DFT results

Al1 Bi1 In4 P4 (space group Imm2); DFT (LDA); V/N: 25.8 Å^3/atom
Cs1 Gd3 Na2 S6 (space group C2/m); SevenNet-0 (machine-learned potential); enthalpy of formation: -1.79 eV atom⁻¹
Ga1 N3 Sc2 (space group P2/m), in the unit cell of Sc₂AlN₃; hybrid DFT (HSE06); calculated Eg: 1.67 eV
Mg8 S1 Se1 Te6 (space group Pm); SCAN+rVV10; effective mass of electrons: 0.21 m_0
Li1 Nb1 O6 S1 (space group R3); DFT (PBEsol); εs: 50.7
MgMoRuIr (space group F-43m); DFT (r2SCAN); enthalpy of formation: -0.14 eV atom⁻¹
Au2 Ba4 S8 Sr1 (space group I4/mmm); r²SCAN+D4; calculated Eg: 0.16 eV
Co3 Cs2 K1 Se6 (space group C2/m); HLE16; calculated Eg: 0.69 eV
As1 P6 Sb1 (space group R3); r²SCAN+D4 (remark: doubtful); relative permittivity εr (electronic contribution, averaged over directions): 17.62; polarization-averaged long-wavelength refractive index: 4.198
CsY2TlTe4 (space group P-6m2); DFT (PBEsol); V/N: 35.3 Å^3/atom
Lu1 O2 S1 Sc1 (space group P4mm); DFT (PBEsol); V/N: 16.2 Å^3/atom
BeCdSeTe (space group Pmm2); hybrid DFT (HSE06); length of lattice vector a: 4.044 angstrom; b lattice parameter: 4.132 angstrom; c lattice constant: 6.060 angstrom; D_calc: 5.379 g/cc; mean distance to the closest neighbouring atom: 2.441 angstrom; shortest Te nearest-neighbour distance: 2.458 angstrom
Ga4 N5 Sc1 (space group I4̄m2), in the unit cell of ScAl₄N₅; DFT (r2SCAN); mean distance to the closest neighbouring atom: 1.925 angstrom; mean distance d_avg of the 4 nearest atoms from the Ga site: 1.914 angstrom
Sr1 Tl1 (space group Pm3̄m); DFT (PBEsol); incompressibility: 30 GPa
trigonal BaSi₂ (space group P3̄m1); r²SCAN-L; V/N: 25.4 Å^3/atom; vs observed: volume 25.20 Å³/atom (diffraction)
Cs1 Li1 O4 Te1 (space group F4̄3m); AM05; incompressibility: 29 GPa
ZrCo3Si2 (space group P6/mmm); RPA@r²SCAN (remark: doubtful: it includes the strain energy of another functional's geometry); enthalpy of formation: -0.55 eV atom⁻¹
Ge2 P3 Si1 (space group P1̄); r²SCAN+D3(BJ); V/N: 21.2 Å^3/atom
Pt2 S1 Se1 (space group P4̄m2); DFT (PBEsol); modulus of rigidity (Hill average): 27.59 GPa; VRH-averaged elastic modulus E: 77.41 GPa; C11: 184.2 GPa; C12: 60.74 GPa; C13: 127.2 GPa
N (space group P1̄); rVV10; lowest zone-centre optic mode frequency (negative when imaginary): 57.85 1/cm
Mg3 N2 (space group R3̄c); PET-OMat-S (machine-learned potential); mean κ_lat (T = 300 K): 11.54 W/(m·K); lattice thermal conductivity perpendicular to the c axis at room temperature: 11.13 W/(m·K); c-axis phonon thermal conductivity κph at room temperature: 12.37 W/(m·K); κl,avg (300 K, no isotope scattering): 11.93 W/(m·K)
Hf1 Mo1 Nb2 (space group P4/mmm); hybrid DFT (HSE06); enthalpy of formation: -0.01 eV atom⁻¹
Lu2AgO2 (space group I4/mmm); hybrid DFT (HSE06); D(E) averaged from about 0.4 eV below to about 0.4 eV above EF: 0.146 states/eV per atom; maximum zone-centre phonon frequency ω_max of the modelled cell: 618.0 1/cm
Cr1 Se4 Te2 W2 (space group P3m1), -3.6% [0001] uniaxial strain; HSEsol (remark: not the ground state; doubtful); calculated Eg: 1.14 eV